Sn₂CdMgP₄ (space group No. 82); GGA-PBEsol (remark: without LO-TO splitting); highest zone-center phonon frequency 360 cm⁻¹
AgInTe2 (space group I-42d); r²SCAN (remark: without LO-TO splitting); highest zone-center phonon frequency 164 cm⁻¹ [experimental value: highest zone-centre phonon 168 cm⁻¹ (far-infrared reflectivity)]
PbGeSi (space group C2/m); PET-OMat-S (machine-learned potential) (remark: without LO-TO splitting); highest zone-center phonon frequency 387 cm⁻¹
SnIn (space group No. 194); MACE-MPA-0 (machine-learned potential) (remark: doubtful: it relaxed to a cell whose proportions differ from the given one's by over 8%; without LO-TO splitting); highest zone-center phonon frequency 116 cm⁻¹